When PSeCl (space group P3m1) is calculated with DFT-LDA, the computed band-gap energy is 0.74 eV.
When sphalerite-type CdSe (uniaxial [111] strain of +1.5%) is calculated with DFT (PBEsol), the strain-induced change in total energy is 1.158 meV atom⁻¹ and the tension-positive uniaxial stress is 0.901 GPa.
We ran r2SCAN meta-GGA on GaIn4P3Sb2 (space group Imm2) and found that its volume is 28.1 Å³/atom.
When InSe (phase not stated) is measured, the density is 5.55 g/cm³. When InSe (space group C2/m) is calculated with r2SCAN+D3(BJ), the cell length a is 6.979 Å, the b is 4.030 Å, the unit-cell parameter c is 8.763 Å, the volumetric mass density is 5.417 g/cm3, the average nearest-neighbor distance is 2.645 Å and the Se–neighbour distance averaged over the 3 closest atoms is 2.645 Å.
We ran DFT (PBEsol) on MoMgTeO6 (space group P312) and found that its orientationally averaged effective hole mass (harmonic average) is 1.204 mₑ, its second-order elastic constant C13 is 54.21 GPa, its second-order elastic constant C33 is 135.4 GPa and its second-order elastic constant C44 is 48.49 GPa.
When CaSeO4 (space group I41/a) is calculated with DFT-LDA, the volume is 11.7 Å³/atom.
We ran GLLB-SC on CN (space group Pnnm) (+1% uniaxial strain along [010], other dimensions held) and found that its computed band-gap energy is 5.42 eV.
When Al2CaAs2 (space group R-3m) is calculated with r2SCAN+D4, the electron band mass is 0.34 mₑ.
We ran HSE06+D3(BJ) on 1T-VS2 and found that its volume is 16.5 Å³/atom.
When ZnCuAgSiTe4 (space group I-4) is calculated with PET-MAD-S 1.6 (machine-learned potential), the volume is 28.3 Å³/atom.
We ran OFR2 on MgH4O2I2 (space group C2/m) and found that its volume is 18.6 Å³/atom.
We ran r2SCAN meta-GGA on WC-type RuB ((10-10) biaxial strain, ε = +2%) and found that its density of states within about 0.2 eV of the Fermi energy is 0.268 states/eV per atom, its mean Fermi velocity ⟨vF⟩ is 6.803 10⁵ m/s, its strain-induced change in total energy is 17.17 meV atom⁻¹ and its mean in-plane stress (negative in compression) is 13.19 GPa.
When TiRuHf2O8 (space group Cmmm) is calculated with HSE06 hybrid DFT, the volume is 11.4 Å³/atom.
Experiment gives unstrained CuCa2O3 (Immm) a highest zone-centre phonon of 670 cm⁻¹ (powder, FTIR transmission). When CuCa2O3 (space group Immm) (+2% biaxial strain in (100), no Poisson relaxation) is calculated with CHGNet 0.3.0 (machine-learned potential) (remark: without LO-TO splitting), the maximum zone-center phonon frequency (no LO-TO splitting) is 506 1/cm.
When CuNiGe (space group Amm2) is calculated with SevenNet-l3i5 (machine-learned potential), the bulk modulus B0 is 111 GPa.
We ran DFT (PBEsol) on Al2In2PSb3 (space group P-4m2) and found that its electron band mass is 0.05 mₑ.
Experimentally, Fe (Im-3m) has a saturation moment per atom of 2.221 μB (0 K). When A15 Fe is calculated with r2SCAN meta-GGA, the net spin moment is 2.68 Bohr magnetons per atom.
We ran r2SCAN meta-GGA on Rh9V2Hf (space group P-3m1) ((0001) biaxial strain, ε = +1.6%) (remark: without LO-TO splitting) and found that its maximum zone-center phonon frequency (no LO-TO splitting) is 254 1/cm.
We ran DFT (PBEsol) on Cs6Te2SeS (space group P3) and found that its lowest q = 0 optical phonon frequency ν_opt (minus sign if imaginary) is 40.59 1/cm, its mean electronic dielectric constant ε∞ is 4.166, its directionally averaged long-wavelength refractive index is 2.041 and its birefringence n∥ − n⊥ relative to the optic axis is 0.049.
When YZn3 (space group Pm-3m) is calculated with HSE06 hybrid DFT, the computed band-gap energy is 0.00 eV.
We ran DFT (PBEsol) on ZnCo2ZrHf (space group Imm2) (uniaxial [010] strain of +1.5%) (remark: without LO-TO splitting) and found that its maximum zone-center phonon frequency (no LO-TO splitting) is 262 1/cm.
When LuGa3SiGe3O14 (space group C2/m) is calculated with SevenNet-0 (machine-learned potential), the volume is 10.1 Å³/atom.
When TlSbF6 (R-3) is measured, c = 7.95 Å (powder X-ray diffraction). When TlSbF6 (space group R-3) is calculated with r2SCAN meta-GGA, the volumetric mass density is 5.660 g/cm3, the average nearest-neighbor distance is 2.030 Å, the unit-cell parameter c is 7.719 Å and the average distance from the Sb site to its 6 nearest neighbors is 1.898 Å.
We ran PET-OMat-S (machine-learned potential) on In3Al2Ga2P7 (space group Imm2) and found that its speed of sound (longitudinal, polycrystalline) is 5.612 km s⁻¹, its aggregate shear-wave velocity VS is 3.181 km s⁻¹ and its Debye characteristic temperature from elastic data is 370.0 K.